formula & symmetry & case & method & remark & formation energy per atom [eV/atom] & measured \\
\hline
Cd$_{5}$PbS$_{6}$ & Cm & - & PBE+D3(BJ) & doubtful: it includes the strain energy of another functional's geometry & -0.63 & - \\
LuGa$_{3}$O$_{6}$ & Cm & - & DFT-PBEsol & doubtful: it relaxed to a cell whose proportions differ from the given one's by over 8% & -2.25 & - \\
La2ZnZrO6 & Fm-3m & - & MACE-MPA-0 (machine-learned potential) & - & -2.94 & - \\
InGaAlN$_{3}$ & Cm & - & DFT (LDA) & - & -0.90 & - \\
SnGe & F$\bar{4}$3m & - & DFT (LDA) & doubtful: it includes the strain energy of another functional's geometry & 0.04 & - \\
ZnSnO$_{2}$ & P4mm & - & DFT (LDA) & - & -1.45 & - \\
GaSb$_{11}$ & Cm & - & DFT (LDA) & - & 0.03 & - \\
V$_{2}$CB & P4/mmm & - & DFT-PBE & - & -0.46 & - \\
Zr4Sn2CN & P-3m1 & - & DFT-PBE & doubtful: it includes the strain energy of another functional's geometry & -0.98 & - \\
Cu$_{2}$PBr & P$\bar{6}$m2 & - & MACE-MPA-0 (machine-learned potential) & doubtful: it includes the strain energy of another functional's geometry & 0.09 & - \\
Hf2TiVN4 & P2/m & - & MACE-MPA-0 (machine-learned potential) & - & -1.59 & - \\
Cd$_{5}$STe$_{4}$ & R3m & - & PET-MAD-S 1.6 (machine-learned potential) & - & -0.60 & - \\
HfMoN$_{2}$ & P$\bar{3}$m1 & - & DFT-PBE & - & -0.80 & - \\
CuCo$_{2}$ & C2/m & - & DFT-PBEsol & - & 0.10 & - \\
ZrTiSi$_{2}$ & Pmmm & - & DFT-PBEsol & - & -0.60 & - \\
MgSn$_{5}$O$_{6}$ & P4mm & - & MACE-MPA-0+D3(BJ) (machine-learned potential) & - & -1.64 & - \\
Zr$_{3}$HfSe$_{8}$ & R$\bar{3}$m & - & DFT-PBEsol & - & -1.09 & - \\
NbTe2 & - & sheet & DFT-PBE & - & -0.43 & - \\
YSe$_{2}$VO$_{8}$ & Aem2 & - & PBE+U & - & -2.17 & - \\
L12 Pt$_{3}$Sn & - & - & PET-MAD-S 1.6 (machine-learned potential) & - & -0.39 & formation enthalpy = -200.8 kJ/mol (298 K, direct calorimetry) \\
CoIrPt2CuAl5 & Pm & - & DFT-PBE & doubtful: it includes the strain energy of another functional's geometry & -0.69 & - \\
Ag$_{2}$Co$_{2}$AlGaO$_{6}$ & Pmm2 & FM & DFT-r2SCAN & doubtful: it includes the strain energy of another functional's geometry & -1.38 & - \\
Mg$_{2}$Cu & P6$_{2}$22 & - & DFT-PBEsol & - & -0.09 & Mg2Cu (Fddd): formation enthalpy = -28.8 kJ/mol (298 K) \\
P4Te3 & R-3m & - & rVV10 & - & 0.25 & - \\
PbSn$_{4}$Se$_{5}$ & I4/mmm & - & DFT-PBEsol & - & -0.46 & - \\
RuPtNi2Al8 & C2 & - & PET-OMat-S (machine-learned potential) & - & -0.51 & - \\
Hf$_{2}$TiO$_{6}$ & I4/mmm & - & DFT-r2SCAN & doubtful: it includes the strain energy of another functional's geometry & -3.57 & - \\
BSbO$_{4}$ & I$\bar{4}$ & - & DFT (LDA) & - & -1.72 & - \\
TaNb2TiCo8 & P3m1 & - & SevenNet-0 (machine-learned potential) & - & -0.24 & - \\
ZrNbSi2O8 & P1 & - & rSCAN & doubtful: it includes the strain energy of another functional's geometry & -2.94 & - \\
NaKMnF$_{4}$ & I4mm & - & DFT-r2SCAN & doubtful: it includes the strain energy of another functional's geometry & -2.92 & - \\
W$_{3}$GeSi$_{5}$ & Cm & - & DFT-PBE & - & -0.25 & - \\